[HSE06 hybrid DFT] SrIn5 (P6/mmm): volume = 28.0 Å³ per atom
[DFT (PBEsol)] MgAg2GeSe4 (I-4), +1.6% uniaxial strain along [100] (remark: without LO-TO splitting): highest zone-center phonon = 277 cm⁻¹
[PET-OMat-S (machine-learned potential)] Sr2Fe3O5 (Cmmm): lowest optical phonon at the zone centre (negative if imaginary) = -54.23 cm⁻¹
[r2SCAN meta-GGA] Ti2B (R3m, No. 160): volume = 13.3 Å³ per atom
[HISS] B6P2AsSb3 (P3m1, No. 156), (10-10) biaxial strain, ε∥ = -2.4%, ε⊥ = 0: calculated band gap = 0.52 eV
[r2SCAN meta-GGA] KMg4Sb3 (P4/mmm, No. 123), P = 2 GPa: calculated band gap = 0.86 eV
[r2SCAN meta-GGA] In4Al3Sb3As4 (R3m, No. 160), cell parameters taken from In4Ga3Sb3As4 (remark: without LO-TO splitting): highest zone-center phonon = 357 cm⁻¹
[SCAN] Zn5Ag (P4/mmm, No. 123), cell parameters taken from Au5Ag: density of states within about 0.2 eV of the Fermi level = 0.326 states/eV per atom
[DFT (PBEsol)] CuInSi2O6 (R32, No. 155) (remark: without LO-TO splitting): highest zone-center phonon = 804 cm⁻¹
[HSE06 hybrid DFT] Mg4RhAu (P4/mmm, No. 123) (remark: without LO-TO splitting): highest zone-center phonon = 345 cm⁻¹
[DFT (PBEsol)] Sc2InGaN4 (Cm, No. 8): formation energy = -1.00 eV per atom
[r2SCAN meta-GGA] FePt3 (I4/mmm, No. 139): density = 18.09 g/cm³, mean distance to the nearest neighbour = 2.748 Å, lattice constant a = 3.896 Å, lattice constant c = 7.753 Å, mean distance from the Pt site to its 12 nearest neighbours = 2.750 Å; vs measured: FePt3 (isoferroplatinum, Pm-3m): density = 18.42 g/cm³ (calculated from X-ray cell)
[r2SCAN meta-GGA] η-Mn3N2: density of states within about 0.4 eV of the Fermi level = 0.306 states/eV per atom, largest spin moment on one atom = 3.538 μB; vs measured: ordered moment = 3.4 μB (for Mn, 11 K, neutron powder diffraction)
[SevenNet-l3i5 (machine-learned potential)] Sr4AsBiO (I4mm, No. 107): formation energy = -1.55 eV per atom
[revPBE0+SOC] Pb3Sn2S3Se2 (R3m, No. 160), P = 2 GPa: calculated band gap = 0.89 eV
[r2SCAN+rVV10] Cs2SrMnI2Br4 (I4/mmm, No. 139): volume = 38.4 Å³ per atom